DFT results

orthorhombic Sc2Co4BCSi2 (Amm2) was studied in DFT-PBEsol, where its longitudinal sound velocity v_l (polycrystalline) equals 7.855 km/s, its polycrystalline transverse sound velocity equals 4.549 km/s and its elastic-constant Debye temperature T_D equals 672.4 K.
tetragonal TiCo2Ga (I4/mmm) was studied in DFT-r2SCAN, where its net magnetic moment μ equals 0.25 μB/atom. When TiCo2Ga (L2_1, Fm-3m) is measured, the saturation moment per atom is 0.205 μB.
orthorhombic Rb2Na2HfTe4 (C222) was studied in DFT (LDA), where its E_f equals -0.90 eV/atom.
orthorhombic Nb2CSi (Pmm2) (in the unit cell of W2CSi) was studied in DFT-HSE06, where its DOS within ~0.2 eV of E_F equals 0.503 states/eV per atom and its average v_F equals 3.672 10⁵ m/s.
Within DFT-HSE06, monoclinic Cu3AgIn (Cm) (at p = 5 GPa) (remark: doubtful: it relaxed to a cell whose proportions differ from the given one's by over 8%) is found to have a DOS within ~0.2 eV of E_F of 0.236 states/eV per atom.
Within DFT-r2SCAN, orthorhombic InCu (Pmma) is found to have a DOS within ~0.2 eV of E_F of 0.248 states/eV per atom and an average v_F of 10.21 10⁵ m/s.
orthorhombic Ga3B2As4Sb (Imm2) was studied in DFT-PBEsol, where its DOS within ~0.2 eV of E_F equals 0.059 states/eV per atom, its G_VRH equals 50.51 GPa, its Hill Young's modulus E_H equals 126.2 GPa, its Poisson's ratio ν_H in the Hill approximation equals 0.250, its hardness (Vickers, empirical estimate) equals 7.628 GPa and its longitudinal sound velocity v_l (polycrystalline) equals 5.239 km/s.
monoclinic hafnium oxide (P21/c) (uniaxially strained by -3.6% along [100]) was studied in DFT-r2SCAN, where its lattice parameter a equals 4.910 Å, its lattice constant b equals 5.232 Å, its cell parameter along the c axis equals 5.262 Å, its calculated density equals 10.45 g/cm³, its mean nearest-neighbour distance equals 2.053 Å and its min. O–1NN distance equals 2.019 Å. As measured, HfO2 (P21/c) has a = 5.116, b = 5.172, c = 5.295 Å (on the paper's own axes). As measured, unstrained HfO2 (monoclinic, baddeleyite type, P21/c) has a density of 10.108 g/cm³ (298 K, X-ray density).